Simulation summary

| Compound | Space group | Case | Method | Remark | V/N [Å³/atom] | experiment |
|---|---|---|---|---|---|---|
| RhFeSrAs<sub>2</sub> | C2, #5 | - | PET-OMat-S (machine-learned potential) | - | 19.4 | - |
| Al<sub>6</sub>As<sub>5</sub>Sb | P3m1, #156 | - | MACE-MPA-0+D3(BJ) (machine-learned potential) | - | 23.6 | - |
| V<sub>2</sub>SnS<sub>6</sub> | C2/m, #12 | moments aligned ferromagnetically | rev-vdW-DF2 | - | 19.3 | - |
| alpha-CW2 | P-3m1 | - | SevenNet-0 (machine-learned potential) | - | 12.7 | - |
| Pd<sub>6</sub>Se | R-3m, #166 | - | PBEsol | - | 14.9 | - |
| NbScBa<sub>2</sub>O<sub>6</sub> | Amm2, #38 | -3% (010) biaxial strain | PET-OMat-S (machine-learned potential) | - | 14.1 | - |
| ordered BaZn<sub>0.5</sub>Cd<sub>0.5</sub> | Imm2, #44 | - | PET-OMat-S (machine-learned potential) | - | 35.6 | - |
| Cd<sub>2</sub>SrK<sub>2</sub>Te<sub>4</sub> | C2/m, #12 | -1.6% (010) biaxial strain | PBEsol | - | 34.4 | - |
| C<sub>20</sub>F<sub>14</sub>N<sub>4</sub> | P-1, #2 | at 3 GPa | PET-MAD-S 1.6+D3(BJ) (machine-learned potential) | - | 10.7 | - |
| Ga6AlAsSb6 | R3m | -2% biaxial strain in the (0001) plane | PET-OMAD-S (machine-learned potential) | - | 27.0 | - |
| Sc5SeS4 | Immm | -1.5% uniaxial strain along [100] | HSE06 | - | 17.9 | - |
| D03-ordered AlFe<sub>3</sub> | - | -2.4% strain applied along the [111] axis | HSE06 | doubtful: the cells may be in different spin or electronic states, so their differences needn't come from the stated change | 12.8 | - |
| Au<sub>2</sub>PtSc<sub>3</sub> | P4/mmm, #123 | - | r2SCAN | - | 18.8 | - |
| Al<sub>2</sub>ZnTe<sub>4</sub> | P-42m, #111 | - | mBEEF | - | 31.1 | - |
| ScMg<sub>2</sub>As<sub>2</sub> | P-3m1, #164 | -1% (10-10) biaxial strain | HSE06+D3(BJ) | - | 19.4 | - |
| ordered Ge<sub>6.5</sub>Si<sub>0.5</sub>C | Cm, #8 | -2% strain applied along the [001] axis | PBEsol | - | 19.2 | - |
| Te<sub>2</sub>Se | R3m, #160 | at 1 GPa | HSE06+D3 | - | 29.4 | - |
| MoTa<sub>3</sub>N<sub>2</sub> | P3m1, #156 | - | rMS-RPBEl | - | 13.1 | - |
| Pt<sub>3</sub>Co<sub>7</sub>Fe<sub>2</sub> | Cm, #8 | -2% (001) biaxial strain | PBEsol | - | 11.6 | - |
| In5AlGa2PAs7 | Pm | -3% biaxial strain in the (100) plane | PET-MAD-S 1.6 (machine-learned potential) | - | 24.9 | - |
| HfNb2P | Cmcm | at 5 GPa | PBEsol | - | 16.6 | - |
| Sr3Ga2As4 | C2/m | - | r2SCAN | - | 27.4 | - |
| Co<sub>2</sub>IrRu<sub>3</sub>Ti<sub>2</sub> | Pmm2, #25 | - | r2SCAN | - | 13.5 | - |
| Al<sub>4</sub>CoPt<sub>2</sub>Ag | Cmmm, #65 | - | SG4 | - | 13.9 | - |
| ordered Hf<sub>0.75</sub>Ti<sub>0.25</sub>O<sub>2</sub> | R-3m, #166 | at 8 GPa | MACE-MPA-0+D3(BJ) (machine-learned potential) | - | 10.0 | - |
| Ti<sub>2</sub>HfBa<sub>3</sub>O<sub>9</sub> | Amm2, #38 | - | r2SCAN | - | 13.6 | - |
| KNp2Te6 | Immm | +1% biaxial strain in the (001) plane | r2SCAN | - | 36.0 | - |
| ZnIn<sub>2</sub>N | Cmcm, #63 | - | r2SCAN | - | 16.9 | - |
| GaMgF<sub>5</sub> | P-1, #2 | - | AM05 | - | 12.4 | - |
| C<sub>4</sub>H<sub>12</sub>Si | Pnma, #62 | at 2 GPa | SevenNet-l3i5+D3(BJ) (machine-learned potential) | - | 7.5 | - |
| Ga<sub>4</sub>In<sub>3</sub>BSb<sub>8</sub> | P3m1, #156 | - | PET-OMAD-S (machine-learned potential) | - | 29.3 | - |
| YbBi2O4I | P4/mmm | - | optPBE-vdW | - | 19.3 | volume 17.92 Å³/atom (diffraction) |